DFT results

According to PBE+U, Fe3Li3O8Sb in C2/m, monoclinic has an atomic volume of 10.7 Å³ per atom.

According to WC, TiMo in Pm-3m has an atomic volume of 15.3 Å³ per atom.

At the PET-MAD-S 1.6 (machine-learned potential) level, SSeV2 in Imm2, orthorhombic shows an atomic volume of 14.4 Å³ per atom.

According to PBEsol+D3(BJ), elpasolite CLLC (under an applied pressure of 4 GPa) has an atomic volume of 25.3 Å³ per atom.

At the PBEsol level, SnC in P63mc shows an atomic volume of 15.9 Å³ per atom.

At the PBEsol level, Al6TaTi2 in C222, orthorhombic (under an applied pressure of 10 GPa) shows an atomic volume of 15.3 Å³ per atom.

According to r2SCAN, Al3Pd3Sc2 in P-4m2, tetragonal (+2.25% (001) biaxial strain) has an atomic volume of 16.7 Å³ per atom.

At the LDA level, N2Sr2Zn in I4/mmm, tetragonal (-1% (100) biaxial strain) shows an atomic volume of 17.7 Å³ per atom. Experiment gives unstrained N2Sr2Zn (I4/mmm) a volume of 19.24 Å³/atom (diffraction).